DFT results

revTPSS gives Mo3S4SeTe [Cm] (pressure: 6 GPa) a computed min. direct gap of 1.206 eV.

sX-LDA gives Cs2ScO6Cl [Fm-3m] a computed min. direct gap of 2.380 eV.

DD-r²SCANH gives Cs2La2SSe3 [P3m1] a computed min. direct gap of 4.055 eV.

MN15-L gives wurtzite zinc telluride [P63mc] a computed min. direct gap of 1.960 eV. In experiments on ZnTe (P63mc), the band gap is 2.3 eV (nanostructure, micro-photoluminescence of single nanowires at room temperature).

LDA gives MgCu2O4 [I41/a] a computed min. direct gap of 0.647 eV.

HSE06 gives Sr4Sb2O [I4mm] (uniaxial strain ∥ [001]: +2%) a computed min. direct gap of 1.668 eV.

M05-2X predicts that CaGa2SiN4 [I-42m] has a computed min. direct gap of 6.700 eV.

HISS gives LaYV2O8 [I-4] (ε_biax = -1% in the (100) plane) a computed min. direct gap of 5.218 eV.

HSE06+D3(BJ) gives Sb4TeSe5 [Cm] a computed min. direct gap of 0.268 eV.

HSE06 predicts that Fr2Cs3RbH6 [Cm] has a computed min. direct gap of 3.132 eV.

HSE06+D3 gives Al2SeSCl2 [P-1] a computed min. direct gap of 4.828 eV.

DD-r²SCANH gives aluminum nitride [F-43m] a computed min. direct gap of 6.479 eV. Experimentally, AlN (F-43m) has a smallest direct gap of 5.93 eV (film, spectroscopic ellipsometry).

CAM-B3LYP gives SrSn3Se4 [Cmmm] a computed min. direct gap of 2.555 eV.

PBEsol0 predicts that AgAl3As2Se2 [P-4m2] has a computed min. direct gap of 2.628 eV.

HSE06 gives KAgZnSeS [P-1] a computed min. direct gap of 2.570 eV.

PBEsol0 predicts that AlB2N3 [I-4m2] (pressure: 4.5 GPa) has a computed min. direct gap of 5.664 eV.

PBEsol predicts that perovskite potassium tantalate ((110) plane strained biaxially by +1.5%, remaining dimensions unchanged) has a computed min. direct gap of 2.596 eV. When unstrained KTaO3 (Pm-3m) is measured, the smallest direct gap is 4.35 eV (single crystal, spectroscopic ellipsometry).

HSE06 gives InGaY2N4 [R3m] (+3.6% [11-20] uniaxial strain, lateral dimensions fixed) a computed min. direct gap of 1.532 eV.

HSE06 predicts that In4Al4P3As5 [Cm] has a computed min. direct gap of 1.684 eV.

r2SCAN gives Mg5S4Se [R3m] a computed min. direct gap of 3.420 eV.

N12 predicts that Mg2Sn2Se3Te [Cm] has a computed min. direct gap of 0.788 eV.

r²SCAN+D3(BJ)-ATM gives Zr3TiO8 [P-43m] (+1.6% biaxial strain in the (001) plane) a computed min. direct gap of 3.870 eV.

HSE06 predicts that rubidium hexaiodotellurate [Fm-3m] has a computed min. direct gap of 2.276 eV.

r²SCAN+D3(BJ) gives AgGaGeO4 [I-4] a computed min. direct gap of 1.981 eV.